Computed values

ordered Sc0.5In0.5N in Fd-3m, no. 227 by r²SCAN => volume 12.0 Å³/atom
BaKNbO6Ti in F-43m, no. 216 by mBJ (remark: doubtful) => hole mass (harmonic mean over directions) 1.618 m_e
Fe2Pd in C2/m, no. 12 by PBEsol (remark: not the ground state) => energy of formation 0.11 eV/atom
B2 TiRu in Pm-3m by PBEsol => density of states within about 0.2 eV of the Fermi level 0.268 states/eV per atom, mean Fermi velocity 6.656 10⁵ m/s
wurtzite InSb in P63mc, +1.6% uniaxial strain along [1-100] by PBE => lattice constant a 4.730 Å, lattice constant c 7.681 Å, density 5.338 g/cm³, mean distance to the nearest neighbour 2.876 Å, shortest distance from Sb to its first shell of neighbours 2.876 Å, longest distance from Sb to its first shell of neighbours 2.889 Å; vs lab value: InSb (P63mc): a = 4.571, c = 7.522 Å (nanostructure, X-ray diffraction); unstrained InSb (zincblende, F-43m): density = 5774 kg/m³ (300 K)
Mg6S7Zn in R-3m, no. 166 by PBEsol => energy of formation -1.35 eV/atom
BiGaSeTe2 in R3m by PBE+D3(BJ) (remark: doubtful: the cell is unstable against strain in DFT) => elastic constant C11 18.58 GPa, elastic constant C12 80.12 GPa, elastic constant C13 24.22 GPa, elastic constant C33 43.76 GPa, elastic constant C44 -21.13 GPa
Pt by GFN1-xTB (tight binding) => volume 17.3 Å³/atom; vs lab value: volume = 15.08 Å³/atom (diffraction)
CHfN2Ti2 in P-3m1, no. 164 by PBEsol => density of states within about 0.2 eV of the Fermi level 0.330 states/eV per atom, Drude plasma energy (mean over directions) 6.027 eV, Drude plasma energy (in the basal plane) 6.486 eV, Drude plasma energy (along c) 4.982 eV, resistivity times mean free path, ρλ (mean over directions) 9.350 10⁻¹⁶ Ω m², resistivity times mean free path, ρλ (in the basal plane) 8.170 10⁻¹⁶ Ω m²
NbO6RuSr2 in I4/m, no. 87 by PBEsol => volume 12.4 Å³/atom
FeMn3Ni12 in P4/mmm, no. 123, (001) biaxial strain, ε_∥ = +4.5%, ε_⊥ = 0 by RPBE => density of states within about 0.4 eV of the Fermi level 0.891 states/eV per atom, spin polarisation near the Fermi level -17.59 %, largest spin moment on one atom 3.428 μB
BaO6PbTi2 in Amm2, no. 38 by PBE => density 6.695 g/cm³, mean distance to the nearest neighbour 2.026 Å, lattice constant a 7.891 Å, lattice constant b 5.752 Å, lattice constant c 5.862 Å, mean distance from the Pb site to its 5 nearest neighbours 2.600 Å
ordered PtGe0.5Si0.5 in P2_1, no. 4 by LDA => density of states within about 0.2 eV of the Fermi level 0.231 states/eV per atom
Ge4NiPtRu2 in Pm, no. 6, uniaxial strain ∥ [100]: +2%, transverse dimensions constant by PBEsol => density of states within about 0.4 eV of the Fermi level 0.443 states/eV per atom, energy relative to the unstrained cell 5.021 meV/atom, uniaxial stress, positive in tension 5.545 GPa
O3Rb2Sn2 in R-3m, no. 166, (0001) plane strained biaxially by -0.5% by AM05 (remark: doubtful: the differences between the cells may be largely numerical noise or rounding) => mean electron mass 0.33 m_e
Cu3Au-type Cu3Pt by SevenNet-l3i5 (machine-learned potential) => energy of formation -0.17 eV/atom; vs lab value: formation enthalpy = -43.2 kJ/mol, or -0.112 eV per atom
Ga2La in P6/mmm, no. 191 by PBEsol => volume 23.3 Å³/atom; vs lab value: volume = 23.71 Å³/atom (diffraction)
AsNa2NbO6 in R32, no. 155 by PBEsol => mean electron mass 0.61 m_e
anduoite (As2Ru), (001) plane strained biaxially by +3% by r²SCAN => volume 17.6 Å³/atom; vs lab value: unstrained As2Ru (Pnnm): volume = 16.61 Å³/atom (diffraction)
MoO8TiWZr in Pm, no. 6 by PBEsol => energy of formation -2.54 eV/atom
WSnSe4 in P3m1 by rVV10 => energy of formation -0.16 eV/atom
C2GeTa in P3m1, no. 156, ordered P3m1 structure with 25% unlike-atom pairs by LDA => energy of formation 0.30 eV/atom
y-O7Si2Y2 by PBE => elastic Debye temperature 540.2 K
β-Co by PBEsol => volume 10.4 Å³/atom; vs lab value: volume = 11.13 Å³/atom (diffraction)